Simulation summary

Compound, Space group, System, experimental value, Method, Remark, Result
MgB, R-3m, "(10-11) surface, ending in half a plane of Mg over B", -, r²SCAN, -, work function φ 3.41 eV
orthorhombic Mn₂GeS₄, Pnma, -, volume 20.55 Å³/atom (diffraction), r²SCAN, -, cell volume per atom 20.2 Å3/atom
tetragonal AgMg₂GaTe₄ (silver magnesium gallium telluride), I4̄2m, Ga on the Mg site, -, HSE06, further charges may be stable, transition level (+1/-1) above Ev 1.77 eV; transition level (+1/-1) below Ec 0.40 eV
Ta3Sn, Pm-3n, "(100) surface, ending in Ta over Ta2Sn", -, r²SCAN, -, work function φ 3.68 eV
triclinic Tl₃SbS₄(11̄0) slab, P1̄, "Tl-terminated, with Tl and S beneath, from the bulk band edges", -, HSE06, -, E_vac − E_CBM 3.27 eV
triclinic Cu₃Nb₂O₈ (copper niobium oxide), P1̄, "(122̄) facet, CuO₃-terminated, with CuNb₂O₂ beneath", -, r²SCAN, -, surface energy γ 0.99 J/m²
orthorhombic Nb₃AlC (niobium aluminum carbide), Cmcm, "(010) facet, Al-terminated, with 2 Nb beneath", -, r²SCAN, -, "shift of the outer Al atoms toward the vacuum, relative to the slab midplane 0.03 angstrom"
zinc-blende GeSi, -, "F atom occupying a Ge lattice site, at the chemical potential limit most favorable to the defect", -, r2SCAN with HSE06 band edges, -, formation energy at the VBM for charge state +1 3.65 eV; formation energy at the VBM for charge state 0 3.92 eV; formation energy at the VBM for charge state -1 4.49 eV; formation energy at the VBM for charge state -2 5.69 eV; formation energy at the VBM for charge state -3 6.75 eV